Computed values

[r2SCAN] AlOCl (space group P4₂/nmc, tetragonal): volume = 16 Å³/atom; vs expt.: AlOCl (Pmmn): volume = 16.71 Å³/atom (diffraction)
[r2SCAN+D4] Hg₂AuTe₂F (space group P2₁, monoclinic): volume = 26 Å³/atom
[r2SCAN+rVV10] WCl₄ (space group P2₁/c, monoclinic): volume = 23 Å³/atom
[r2SCAN] ZrRhAs (space group F4̄3m, cubic): volume = 19 Å³/atom
[r2SCAN] Gd₂S₃ (space group Pnma, orthorhombic): volume = 22 Å³/atom; vs expt.: volume = 22.06 Å³/atom (293 K, diffraction)
[r2SCAN] LiNbN₂ (space group P3̄m1, trigonal): volume = 11 Å³/atom
[r2SCAN] LiScGe₂O₆ (space group R3̄, rhombohedral): volume = 10 Å³/atom
[r2SCAN] BaMgSn (space group P4/nmm, tetragonal): volume = 33 Å³/atom